DFT results

| Compound | Space group | System | experiment | Functional | Remark | Maximum zone-center phonon frequency (no LO-TO splitting) [cm⁻¹] |
|---|---|---|---|---|---|---|
| IrPtRhTi | Pmmm | -3% uniaxial strain along [100] | - | r2SCAN | without LO-TO splitting | 228 |
| AuCuHgSnS4 | I-4 | - | - | PBEsol | without LO-TO splitting | 320 |
| CoCuIn₂ | Imm2 | - | - | MACE-MPA-0 (machine-learned potential) | without LO-TO splitting | 236 |
| zincblende CdSe | F4̄3m | +1.5% uniaxial strain along [110] | unstrained CdSe (zincblende, F-43m): zone-centre TO phonon = 169 cm⁻¹ (300 K) | PBE0 | without LO-TO splitting | 163 |
| B₃N₂P | Imm2 | - | - | PBEsol | without LO-TO splitting | 993 |
| BaCuSn₃ | I4mm | +1% biaxial strain in the (100) plane, other dimensions held | - | HSE06 | without LO-TO splitting | 158 |
| fergusonite O₄TaY | C2/c | +2% uniaxial strain along [100] | unstrained O4TaY (C2/c): highest zone-centre phonon = 825 cm⁻¹ (powder, Raman at room temperature) | r2SCAN | without LO-TO splitting | 814 |
| HfO₈Si₂Zr | I4̄ | -1.2% biaxial strain in the (001) plane | unstrained HfO8Si2Zr (alloy, I41/amd): highest zone-centre phonon = 1014 cm⁻¹ (Raman spectroscopy) | r2SCAN | without LO-TO splitting | 918 |
| AlGaScZn₂ | Imm2 | - | - | PBEsol | without LO-TO splitting | 301 |
| SrIrGe2 | R-3m | - | - | PET-OMAD-S (machine-learned potential) | without LO-TO splitting | 198 |
| Nb₂TiV | F4̄3m | - | - | PBEsol | without LO-TO splitting | 231 |
| Sc2RuIn | P4/mmm | at 1 GPa | - | PET-OMAD-S (machine-learned potential) | without LO-TO splitting | 297 |
| CGe₈Si | Imm2 | - | - | r2SCAN | without LO-TO splitting | 500 |
| Al7NAs6 | R3 | - | - | PET-OMat-S (machine-learned potential) | without LO-TO splitting | 542 |
| CuIrTi | I4mm | - | - | MACE-MPA-0 (machine-learned potential) | without LO-TO splitting | 232 |
| Ti4AuInN2 | P-6m2 | - | - | PBEsol | without LO-TO splitting | 602 |